Task: estimate the HSE06@PBE result for As3B2Ga (Cmc2_1).
Answer: computed band-gap energy 1.5 eV

Task: estimate the PBEsol result for a sheet of Mo2WS3Te3.
Answer: computed band-gap energy 1.0 eV

Task: estimate the PBEsol+D3(BJ) result for tetragonal H2Mg.
Answer: computed band-gap energy 3.5 eV

Q: What does PBE give for ordered Hg0.5Zn0.5S0.5Se0.5 (P3m1)?
A: The computed band-gap energy is 0.0 eV.

Task: estimate the PW91 result for Al2InN4Y (Cmmm).
Answer: computed band-gap energy 0.8 eV

Q: What does PBEsol give for a Ge2O6Sn(001) slab (C2/c) (10.6 Å film)?
A: The computed band-gap energy is 1.2 eV.

Task: estimate the RPBE result for hcp Sr (P6_3/mmc).
Answer: computed band-gap energy 0.0 eV
Experiment gives Sr (Fm-3m) a band gap of 0 eV (a metal, no gap).

Task: estimate the PBEsol result for a C3NTi4(11-20) slab (R-3m) (6.0 Å film).
Answer: computed band-gap energy 0.0 eV

Task: estimate the HSE06@PBE result for the (110) surface of zinc-blende AlAs (F-43m) (18.1 Å film).
Answer: computed band-gap energy 1.6 eV
In experiments on bulk AlAs (F-43m), the band gap is 2.16 eV.

Q: What does HSE06@PBE give for a LuNbO4(001) slab (P2/c) (10.4 Å film)?
A: The computed band-gap energy is 5.4 eV.

Q: What does r2SCAN give for a slab model of the (100) surface of PdPtS2 (about 9 Å thick ({101} on the underlying tetragonal axes), with Te for the outermost S)?
A: The computed band-gap energy is 0.0 eV.

Task: estimate the HSE06@PBE result for a rutile-type O2Si(001) slab (5.4 Å film).
Answer: computed band-gap energy 6.0 eV
In experiments on bulk O2Si (P42/mnm), the optical gap is 8.75 eV (single crystal, 290 K, optical absorption threshold).

Q: What does LDA (VWN) give for PbFCl-type BrCaH?
A: The computed band-gap energy is 3.7 eV.

Task: estimate the r2SCAN result for the (001) surface of rock-salt AgCl (Fm-3m) (11.2 Å film).
Answer: computed band-gap energy 1.6 eV
Experiment gives bulk AgCl (Fm-3m) a band gap of 3.0 eV.

Task: estimate the PBEsol result for a Ruddlesden-Popper Ba2O4Pb(001) slab (I4/mmm) (19.9 Å film).
Answer: computed band-gap energy 1.3 eV
When Ba2O4Pb (I4/mmm) is measured, the optical gap is 1.45 eV (from a Tauc plot, at an unstated temperature, by diffuse reflectance, on a powder).

Task: estimate the HSE06 result for an Al2InP3(010) slab (Imm2) (17.8 Å film).
Answer: computed band-gap energy 1.7 eV